DFT results

We ran GLLB-SC on triclinic Na$_6$AsPS$_4$Se$_4$ (space group P1) (ε$_{biax}$ = -1% in the (001) plane) and found that its calculated direct gap E$_g$,dir is 2.108 eV.
We ran SCAN on cubic MoCuCsS$_4$ (space group F$\bar{4}$3m) and found that its calculated direct gap E$_g$,dir is 1.689 eV.
When tetragonal ordered Ga$_{0.5}$Al$_{0.5}$N (space group P4/mmm) (ε$_{biax}$ = +1.6% in the (001) plane) is calculated with PBE0@PBE, the calculated direct gap E$_g$,dir is 3.750 eV.
When a two-dimensional (2D) nanosheet of Sb$_2$Te$_3$ is calculated with r²SCAN, the calculated direct gap E$_g$,dir is 0.988 eV.
When a sheet of GeSb2Se2Te2 (+2.4% biaxial strain in its plane) is calculated with rev-vdW-DF2, the calculated direct gap E$_g$,dir is 0.396 eV.
When tetragonal Ga$_3$P$_2$As (space group I$\bar{4}$m2) (keeping the In$_3$P$_2$As lattice) is calculated with PBE0, the calculated direct gap E$_g$,dir is 0.897 eV.
When tetragonal Sr$_2$H$_2$ClBr (space group P4mm) (8 GPa) is calculated with GW (G0W0 from LDA), the calculated direct gap E$_g$,dir is 5.261 eV.
As measured, unstrained MgO (Fm-3m) has a band gap of 8.0 eV (probably optical gap). We ran HSE on wurtzite MgO ((11$\bar{2}$0) plane strained biaxially by +3%, remaining dimensions unchanged) and found that its calculated direct gap E$_g$,dir is 4.806 eV.
When PbZn3SeSTe2 (space group Cm) is calculated with PBE0, the calculated direct gap E$_g$,dir is 2.669 eV.
As measured, ZnTe (F-43m) has a band gap of 2.26 eV (bulk). We ran HSE06@PBE on zinc-blende ZnTe and found that its calculated direct gap E$_g$,dir is 1.900 eV.
When a two-dimensional (2D) nanosheet of ordered SnSe$_{0.25}$S$_{1.75}$ is calculated with WC, the calculated direct gap E$_g$,dir is 1.368 eV.
In experiments on AlGaO3 (alloy, R-3c), the band gap is 6.45 eV (film, XPS energy-loss onset). When monoclinic AlGaO$_3$ (space group Cm) (3 GPa) is calculated with PBE+D3(BJ), the calculated direct gap E$_g$,dir is 3.553 eV.